According to DFT (PBE), ordered Sn₀.₅Ge₀.₂₅Si₀.₂₅O₂ in Imm2, orthorhombic ((001) plane strained biaxially by -3.6%, remaining dimensions unchanged) has a computed band gap of 2.03 eV.

According to DFT (PBEsol), CuPTe₂ in P-4m2, tetragonal has a computed band gap of 0.00 eV.

At the HSE06 hybrid DFT level, ordered AlP₀.₅Sb₀.₅ in R3m, rhombohedral (at the lattice parameters of Ga₂PSb) shows a computed band gap of 1.15 eV.

According to HSE06 hybrid DFT, Rb₅Sr₂Bi₃ in I4/mmm, tetragonal has a computed band gap of 0.30 eV.

According to revPBE, ZrSi₂O₆ in C2, monoclinic has a computed band gap of 5.54 eV.

At the HSE06@PBE level, rutile germania in P4₂/mnm, tetragonal (-1.5% (001) biaxial strain) shows a computed band gap of 3.11 eV. Experimentally, unstrained GeO2 (rutile, P42/mnm) has a band gap of 4.68 eV.

According to DFT (PBE), TaWN₂ in Pmm2, orthorhombic (-1.5% (001) biaxial strain) has a computed band gap of 0.00 eV.

At the HSE06@PBE level, Ga2AlAs3 in Cm shows a computed band gap of 1.15 eV.

According to GLLB-SC, BAl₂Sb₃ in I-4m2, tetragonal has a computed band gap of 0.25 eV.

At the rVV10 level, ZrSnS₄ in P-3m1, trigonal shows a computed band gap of 0.78 eV.

According to r2SCAN+D3(BJ), gamma-silicon nitride has a computed band gap of 4.03 eV. In the lab, it shows a band gap of 4.85 eV (powder, soft X-ray emission and absorption).

According to DFT (PBEsol), Mg₂PCl in P-6m2, hexagonal has a computed band gap of 1.15 eV.

According to PW91, ordered Ga₀.₇₅Al₀.₂₅P in Amm2, orthorhombic ((001) plane strained biaxially by +2%, remaining dimensions unchanged) has a computed band gap of 1.28 eV.

According to BLYP, Li (lithium metal) in Fm-3m, cubic has a computed band gap of 0.00 eV. When Li (bcc, Im-3m) is measured, the band gap is 0 eV (a metal, no gap).

At the GW (G₀W₀@PBE) level, MoSSe in P-3m1 shows a computed band gap of 0.89 eV. In the lab, MoSSe (P3m1) shows an optical gap of 1.78 eV (film, 1 layer, 0 K, photoluminescence of the neutral exciton).

According to DFT-LDA, In₂Ga₂N₃As in P3m1, trigonal (under 1 GPa pressure) has a computed band gap of 0.00 eV.